Computed values

crystal & space group & experiment & theory & bulk modulus B$_{0}$ [GPa] \\
\hline
CaTlCl$_{3}$ & Pnma, No. 62 & - & r²SCAN+rVV10 & 30 \\
beta-GaCo & - & - & DFT-PBEsol & 202 \\
Nd3Ru2Ga3 & Cmcm & - & DFT-r2SCAN & 86 \\
TiZn$_{2}$O$_{4}$ & Pnma, No. 62 & TiZn2O4 (alloy, Fd-3m): bulk modulus = 162 GPa (synchrotron XRD in a diamond-anvil cell) & DFT-r2SCAN & 62 \\
wurtz-kesterite SnZnLi$_{2}$Se$_{4}$ & - & - & DFT-r2SCAN & 35 \\
LiNbO3-type TiNiO$_{3}$ & - & - & r²SCAN+U & 198 \\
Fe$_{7}$Mn$_{6}$ & C2/m, No. 12 & - & DFT-r2SCAN & 106 \\
tetragonal Heusler SnFeRh$_{2}$ & - & - & DFT-r2SCAN & 200 \\
Al$_{3}$Pt$_{2}$ & P$\bar{3}$m1, No. 164 & - & DFT-r2SCAN & 169 \\
RuZnO$_{4}$ & I$\bar{4}$, No. 82 & - & DFT-r2SCAN & 10 \\
Gd$_{2}$O$_{5}$C & Cmcm, No. 63 & - & DFT-r2SCAN & 134 \\
Tl2ZrI6 & R-3 & - & r²SCAN+rVV10 & 14 \\
Mg$_{2}$BaLi$_{10}$ & Fmmm, No. 69 & - & r²SCAN+rVV10 & 15 \\
Mo$_{17}$CoN$_{36}$ & R3m, No. 160 & - & DFT-r2SCAN & 338 \\
Y8FeNi7Bi8 & F-43m & - & DFT-r2SCAN & 85 \\
InTcHf$_{2}$ & Fm$\bar{3}$m, No. 225 & - & r²SCAN+rVV10 & 158 \\
Al$_{2}$InSb$_{3}$ & Cc, No. 9 & - & DFT-r2SCAN & 52 \\
PtSr$_{2}$As$_{2}$ & C2/m, No. 12 & - & DFT-r2SCAN & 59 \\
Sn$_{3}$Tl$_{3}$Gd$_{2}$ & Pmmm, No. 47 & - & DFT-r2SCAN & 56 \\
ordered Mg$_{0.75}$Zn$_{0.25}$Te & I$\bar{4}$2m, No. 121 & - & DFT-r2SCAN & 40 \\
MnHf$_{2}$Si$_{2}$ & P4/mbm, No. 127 & - & DFT-r2SCAN & 142 \\
LaY2Ir & Pnma & - & DFT-r2SCAN & 55 \\
InLiSi$_{2}$O$_{6}$ pyroxene & - & - & DFT-r2SCAN & 113 \\
ordered AgAlTe$_{1.5}$Se$_{0.5}$ & C2, No. 5 & - & r²SCAN+rVV10 & 52 \\